Calculated properties

LiNbO2 in P63/mmc, hexagonal, W-for-Li substitution, 1 in 8 by HSE06 -> calculated largest gap near E_F 0.440 eV, calculated energy separation between the highest filled and lowest empty states 0.000 eV, total magnetization of the cell 1 μ_B, highest spin moment of any atom 1.095 μ_B
rock-salt CaO in Fm-3m, Pt substituting for Ca, 1 in 16 by revM11 -> calculated largest gap near E_F 8.278 eV, calculated energy separation between the highest filled and lowest empty states 8.278 eV, total magnetization of the cell 2 μ_B, highest spin moment of any atom 1.437 μ_B [experiment: undoped CaO (NaCl type, Fm-3m): band gap 7.0 eV (approximate value)]
ordered PbSe0.5Te0.5 in Pmmn, orthorhombic, neutral Te antisite on the Se site, 32-atom cell by r2SCAN0+SOC -> calculated largest gap near E_F 0.616 eV, calculated energy separation between the highest filled and lowest empty states 0.616 eV [experiment: undoped PbSe0.5Te0.5 (alloy, Fm-3m): band gap 0.3 eV (300 K, optical gap)]
Ba2SiS4 in Ama2 by DD-PBE0 -> calculated largest gap near E_F 4.658 eV, calculated energy separation between the highest filled and lowest empty states 4.658 eV
Ba2SrB2O6 in C2/m, monoclinic, neutral Li interstitial, 33-atom cell by optB88-vdW -> calculated largest gap near E_F 3.375 eV, calculated energy separation between the highest filled and lowest empty states 0.000 eV
CsGaSe2 in C2/c, monoclinic, Cl-for-Se substitution, 1 in 16 by sX-LDA -> calculated largest gap near E_F 1.320 eV, calculated energy separation between the highest filled and lowest empty states 1.026 eV, total magnetization of the cell 1 μ_B, highest spin moment of any atom 0.276 μ_B
alpha-Gd2NCl3, neutral vacancy on the Cl sublattice (4-fold site), 24-atom cell by DD-RSH-CAM -> calculated largest gap near E_F 3.480 eV, calculated energy separation between the highest filled and lowest empty states 1.078 eV, total magnetization of the cell 57 μ_B, highest spin moment of any atom 7.046 μ_B
Tl2PdClBr3 in Amm2, neutral Tl vacancy, 28-atom cell by HSE06 -> calculated largest gap near E_F 1.809 eV, calculated energy separation between the highest filled and lowest empty states 0.000 eV
RbPb2Br5 in Fmmm, orthorhombic, In-for-Pb substitution, 1 in 8 by B3PW91 -> calculated largest gap near E_F 1.664 eV, calculated energy separation between the highest filled and lowest empty states 1.552 eV, total magnetization of the cell 1 μ_B, highest spin moment of any atom 0.403 μ_B [experiment: undoped RbPb2Br5 (tetragonal layered, I4/mcm): optical gap 3.51 eV (powder, optical absorption spectroscopy)]
TlBr in P63/mmc, hexagonal, Hg-for-Tl substitution, 1 in 18 by HSE06+SOC -> calculated largest gap near E_F 1.053 eV, calculated energy separation between the highest filled and lowest empty states 0.936 eV, total magnetization of the cell 0.995 μ_B, highest spin moment of any atom 0.392 μ_B, largest absolute orbital contribution to an atom's magnetic moment 0.002 μ_B [experiment: undoped TlBr (cubic, Pm-3m): band gap 2.68 eV (298 K)]
ordered Hf0.25Zr0.75S2, Te-for-S substitution (next to 3 Zr) in a sheet, 1 in 24 by r2SCAN -> calculated largest gap near E_F 1.299 eV, calculated energy separation between the highest filled and lowest empty states 1.299 eV
BaZnO2 in Cmcm, orthorhombic, neutral O self-interstitial, 32-atom cell by r2SCAN+D3(BJ)-ATM -> calculated largest gap near E_F 3.011 eV, calculated energy separation between the highest filled and lowest empty states 3.011 eV